| formula | symmetry | case | method | remark | ΔEf [eV atom⁻¹] | experiment |
|---|---|---|---|---|---|---|
| HfMoSe10Sn3 | #8 | 2D form, 1L | rev-vdW-DF2 | - | -0.41 | - |
| Cu3NiSe4 | #215 | - | r²SCAN | - | -0.18 | - |
| CuScZr4 | #123 | - | PET-OMat-S (machine-learned potential) | - | -0.04 | - |
| Ag3Hf2Pt2Sc | #38 | - | MACE-MPA-0 (machine-learned potential) | - | -0.61 | - |
| InRuSc | #189 | - | PET-MAD-S 1.6 (machine-learned potential) | - | -0.40 | - |
| SrPdF6 | R-3m | - | WC | doubtful: it includes the strain energy of another functional's geometry | -2.28 | - |
| Bi2GaHf3Zr3 | #189 | - | PBEsol | - | -0.45 | - |
| Al4NbTaTi2 | #139 | - | PET-OMAD-S (machine-learned potential) | - | -0.33 | - |
| GaO | #71 | - | HSE06 | - | -1.59 | - |
| Mg4Ag6InHg | P2/m | - | rev-vdW-DF2 | doubtful: it includes the strain energy of another functional's geometry | -0.18 | - |
| Ag2Ca3Mg | #123 | - | PET-MAD-S 1.6 (machine-learned potential) | - | -0.22 | - |
| CaZrO3 | R-3 | - | LDA | doubtful: it includes the strain energy of another functional's geometry | -3.70 | CaZrO3 (Pnma): formation enthalpy -1767 kJ/mol (298 K, Kubaschewski's thermochemical tables) |
| ClCsK2O | #127 | - | r²SCAN | - | -1.55 | - |
| SiSn5 | #36 | - | r²SCAN | - | 0.16 | - |
| Hf2ZrIn3 | Cmmm | - | r²SCAN | - | -0.32 | - |
| Cd3K3Na3Pb2S12Sn | #5 | - | r²SCAN | - | -0.90 | - |